Calculated properties

According to r²SCAN, CaCu2SiS2Se2 in Fmm2 has a computed band gap of 1.65 eV.

According to r²SCAN, CdGaBiSe in R3m has a density of 6.414 g/cm³, a mean distance to the nearest neighbour of 2.593 Å, a lattice constant a of 4.416 Å, a lattice constant c of 21.61 Å and a mean distance from the Bi site to its 4 nearest neighbours of 2.754 Å.

At the r²SCAN level, CuPt-ordered InAlP2 in R3m (-2% biaxial strain in the (0001) plane) shows a volume of 22.3 Å³ per atom.

According to r²SCAN, Zr3C2N in P-3m1 (remark: without LO-TO splitting) has a highest zone-center phonon of 628 cm⁻¹.

According to SOGGA, SnPbGe10 in Cm has a density of states within about 0.4 eV of the Fermi level of 0.117 states/eV per atom and an energy of mixing from SnGe5 and PbGe5 in the P3m1 structure of 1.212 meV/atom.

At the r²SCAN level, half-Heusler ZrIrSb (on the lattice of ZrIrBi) shows a computed smallest direct gap of 1.546 eV. In the lab, unstrained ZrIrSb (F-43m) shows a smallest direct gap of 1.9 eV (powder, diffuse reflectance).

According to PBEsol, In2Al5Sb7 in R3m (on the lattice of In2Ga5Sb7) has a lowest optical phonon at the zone centre (negative if imaginary) of 24.05 cm⁻¹.

According to PET-OMat-S (machine-learned potential), ordered Nb4Mo0.5W0.5 in P-1 has a formation energy of -0.02 eV per atom.